PBE0 run on Ba₂GdInSe₅ (Cmc2₁, no. 36) finished: theoretical electronic band gap = 2.75 eV [experimental value: band gap = 2.24 eV (diffuse reflectance)]
an optimally tuned hybrid with spin-orbit coupling run on ISbSe (Pnma, no. 62), geometry optimized at the r²SCAN+rVV10 level finished: theoretical electronic band gap = 2.03 eV [experimental value: band gap = 1.71 eV]
MS2 run on rock-salt ThC (Fm-3m) finished: atomic volume = 18.7 Å³/atom
r2SCAN run on yellow-phase CsI₃Sn finished: lattice parameter a = 10.611 Å, unit cell dimension b = 4.774 Å, unit-cell edge length c = 17.947 Å [experimental value: a = 10.35, b = 4.763, c = 17.684 Å (300 K, diffraction, on the paper's own axes)]
PBE0 run on cotunnite-type SrH2 (Pnma) finished: atomic volume = 14.8 Å³/atom [experimental value: volume = 14.93 Å³/atom (293 K, diffraction)]
rVV10 run on LiO₄Ti₂ spinel finished: longitudinal elastic wave velocity = 7.78 km s⁻¹, speed of sound (shear) = 4.29 km s⁻¹, Debye temperature = 640 K [experimental value: Debye temperature = 700 K (normal spinel, ceramic, 0 K, calorimetric, heat-pulse calorimetry)]
r2SCAN-L run on B2 RuZr (Pm3̄m, no. 221) finished: lattice parameter a = 3.270 Å [experimental value: a = 3.253 Å (diffraction)]
HSEsol run on B₃NaO₅ (P2₁/c, no. 14) finished: formation energy = -2.54 eV atom⁻¹ [experimental value: formation enthalpy = -2299.1 kJ/mol, or -2.6476 eV/atom (monoclinic, 298 K)]
r2SCAN run on AlLiO₆Si₂ (C2/c, no. 15) finished: lattice parameter a = 9.495 Å, unit cell dimension b = 8.387 Å, unit-cell edge length c = 5.221 Å, lattice angle β = 110.42 ° [experimental value: a = 9.465, b = 8.393, c = 5.219 Å (single crystal, single-crystal XRD at ambient pressure, on the paper's own axes)]
BLYP run on CuMnO2 (C2/m) finished: μ_spin(Mn) = 3.12 Bohr magnetons [experimental value: ordered moment = 3.03 μB (for Mn, 4 K, neutron powder diffraction)]
MS2 run on CoP (Pnma, no. 62) finished: lattice parameter a = 5.024 Å, unit cell dimension b = 3.268 Å, unit-cell edge length c = 5.511 Å [experimental value: a = 5.6 Å (oP8, on the paper's own axes)]
SCAN run on Be₁₂Ti (I4/mmm, no. 139) finished: formation energy = -0.13 eV atom⁻¹
HSE06 run on phenakite (Be₂O₄Si) finished: lattice parameter a = 12.468 Å, unit-cell edge length c = 8.242 Å [experimental value: a = 12.472, c = 8.252 Å (phenacite, 298 K, X-ray diffraction)]
r2SCAN0 run on Na2Te (Fm-3m) finished: atomic volume = 32.0 Å³/atom [experimental value: volume = 32.60 Å³/atom (diffraction)]
r2SCAN0 run on BaFeO₁₀Si₄ (P4/ncc, no. 130) finished: bulk modulus = 93 GPa [experimental value: bulk modulus = 62 GPa (gillespite I (tetragonal), single crystal, isothermal, static compression)]
LAK run on half-Heusler CoSbZr (F4̄3m, no. 216) finished: isotropic modulus of rigidity = 82.2 GPa, polycrystalline Young's modulus E = 204 GPa, isotropic Poisson ratio ν = 0.242, elastic modulus C11 = 276 GPa, elastic modulus C12 = 60.0 GPa, elastic modulus C13 = 60.0 GPa [experimental value: Young's modulus = 207 GPa (sound velocities)]